Q: What does PBE give for CrCoF2Cl2 (Cmmm)?
A: The volume is 15.7 Å³ per atom.

Task: estimate the MACE-MPA-0 (machine-learned potential) result for PdCu3InBi (P-6m2) (at 8 GPa).
Answer: volume 16.2 Å³ per atom

Task: estimate the PET-MAD-S 1.6 (machine-learned potential) result for WSe3 (P4/nmm).
Answer: volume 32.3 Å³ per atom

Task: estimate the r2SCAN result for WC-type MoN.
Answer: volume 10.1 Å³ per atom
In the lab, MoN (P63mc) shows a volume of 10.01 Å³/atom (diffraction).

Task: estimate the r2SCAN result for TiSi (F-43m) (at p = 12 GPa).
Answer: volume 21.1 Å³ per atom

Q: What does r2SCAN give for TaNb7C4N4 (C2)?
A: The volume is 11.2 Å³ per atom.

Task: estimate the GFN1-xTB (tight binding) result for Co3NiSi4 (R3) ((0001) in-plane biaxial strain of -0.75%).
Answer: volume 11.6 Å³ per atom

Task: estimate the PET-MAD-S 1.6 (machine-learned potential) result for HfPtSi (Pnma).
Answer: volume 16.0 Å³ per atom
As measured, it has a volume of 15.91 Å³/atom (diffraction).

Q: What does PET-MAD-S 1.6 (machine-learned potential) give for Ti4CN (I-4m2)?
A: The volume is 12.9 Å³ per atom.

Q: What does rigid-ion Morse (force field) give for SrBaTi2O6 (P4/mmm)?
A: The volume is 12.4 Å³ per atom.

Task: estimate the revPBE result for Zr3Cu (Pm-3m).
Answer: volume 20.5 Å³ per atom

Q: What does CHGNet 0.3.0 (machine-learned potential) give for ordered ZnS0.75Se0.25 (P3m1) ((11-20) in-plane biaxial strain of +1.5%)?
A: The volume is 21.3 Å³ per atom.

Task: estimate the PBE result for α-MnS (Fm-3m) (remark: not the ground state).
Answer: volume 16.5 Å³ per atom
Measurements on it find a volume of 17.82 Å³/atom (diffraction).

Q: What does MACE-MPA-0 (machine-learned potential) give for Fe4Co3Pt (Cmmm)?
A: The volume is 12.3 Å³ per atom.

Q: What does MACE-MPA-0 (machine-learned potential) give for ZrTi2N2O (I4mm) (+0.5% biaxial strain in the (100) plane)?
A: The volume is 10.9 Å³ per atom.

Task: estimate the EAM (force field) result for FeCo2Pt2 (I4/mmm) (remark: doubtful: it relaxed to a cell whose proportions differ from the given one's by over 8%).
Answer: volume 12.3 Å³ per atom

Q: What does LDA give for TaP (P-6m2)?
A: The volume is 15.2 Å³ per atom.

Task: estimate the PBEsol result for LaKO2 (P63/mmc) (at 1.5 GPa).
Answer: volume 21.4 Å³ per atom
In experiments on LaKO2 (R-3m) at ambient pressure, the volume is 18.49 Å³/atom (diffraction).

Task: estimate the PET-OMat-S (machine-learned potential) result for Be3Cu (C2/m) ((010) in-plane biaxial strain of -1%).
Answer: volume 8.7 Å³ per atom

Task: estimate the GFN1-xTB (tight binding) result for Bi2Te2Se (R3m) (+0.8% [1-100] uniaxial strain).
Answer: volume 28.9 Å³ per atom

Task: estimate the PET-OMat-S (machine-learned potential) result for Cs4ZnCl6 (Im-3m).
Answer: volume 43.4 Å³ per atom

Task: estimate the PBEsol result for CdIn2GeO6 (P-6m2) (at p = 7.5 GPa).
Answer: volume 12.3 Å³ per atom

Task: estimate the PBEsol result for SrPbTi2O6 (P4mm).
Answer: volume 12.1 Å³ per atom

Task: estimate the PBE+D3(BJ) result for Bi4SSeTe4 (C2/m) (at p = 4 GPa).
Answer: volume 28.8 Å³ per atom

Q: What does r2SCAN give for AlB2-type LuB2 (P6/mmm) (-1% biaxial strain in the (0001) plane)?
A: The volume is 11.0 Å³ per atom.
When unstrained LuB2 (P6/mmm) is measured, the volume is 11.26 Å³/atom (diffraction).

Task: estimate the PET-OMat-S (machine-learned potential) result for InWO3 (Pm-3m) (+1.5% [001] uniaxial strain).
Answer: volume 13.6 Å³ per atom

Task: estimate the PBEsol result for HfWSi (Ima2).
Answer: volume 16.0 Å³ per atom

Task: estimate the SevenNet-l3i5 (machine-learned potential) result for TiNiGe2 (Pmn2_1).
Answer: volume 14.7 Å³ per atom

Q: What does PET-OMAD-S (machine-learned potential) give for Hg2SSe (Cm)?
A: The volume is 27.0 Å³ per atom.

Q: What does PBE give for LaMn3As3 (P6_3/mmc)?
A: The volume is 22.1 Å³ per atom.

Q: What does PBEsol give for Ti4Al2CN (P-3m1) (at p = 7.5 GPa)?
A: The volume is 12.7 Å³ per atom.

Task: estimate the SevenNet-l3i5 (machine-learned potential) result for Li4MoFe3P4 (Amm2) ((100) in-plane biaxial strain of -3%).
Answer: volume 13.6 Å³ per atom